Formula; Symmetry; System; measured; Theory; Remark; Cell volume per atom [A^3/atom]
CsRbH2S2; Pm, monoclinic; -; -; DFT-r2SCAN; -; 29.1
tetragonal zircon BiVO4; I41/amd, tetragonal; -; volume = 14.63 Å³/atom (diffraction); DFT-r2SCAN; -; 14.4
Ni-Au compound Ni4Au; C2/m, monoclinic; -; -; PET-OMat-S (machine-learned potential); -; 12.5
La-Cu-Zn-Al compound LaCuZnAl2; I-4m2, tetragonal; -; -; SOGGA; -; 18.9
V-Co compound VCo; Pm-3m, cubic; -; -; DFT-r2SCAN; -; 12.1
Hf3Cu; P4/mmm; -; -; DFT (LDA); -; 18.2
rubidium palladium sulfide (Rb2PdS2); Immm, orthorhombic; -; -; PET-MAD-S 1.6 (machine-learned potential); -; 26.3
Zr-Zn-In-Al compound ZrZnInAl; Pmmm, orthorhombic; -; -; r2SCAN+SOC; -; 18.3
PdAg5; Cmmm; +2.4% biaxial strain in the (100) plane; -; r2SCAN+D3(BJ)-ATM; -; 16.8
mercury molybdenum tungsten oxide (Hg2MoWO8); C2, monoclinic; -; -; DFT-r2SCAN; -; 13.7
H4SnNCl3; R3; at 4.5 GPa; -; r2SCAN+D3(BJ); -; 16.4
magnesium manganese mercury telluride (Mg2MnHgTe4); P3m1, trigonal; -; -; SevenNet-0+D3(BJ) (machine-learned potential); not the ground state; 32.9
Hf3IrAl3Si2; P-62m; -; -; MACE-MPA-0 (machine-learned potential); -; 16.8
Nb-Cu-Zn compound NbCuZn2; P4/mmm, tetragonal; -; -; DFT-r2SCAN; -; 14.2
barium gold tin selenide (BaAu2SnSe4); I222, orthorhombic; -; -; DFT-r2SCAN; -; 29.8
Sr-Ag-Ga compound SrAg3Ga2; P6/mmm, hexagonal; -; -; optB86b-vdW; -; 20.8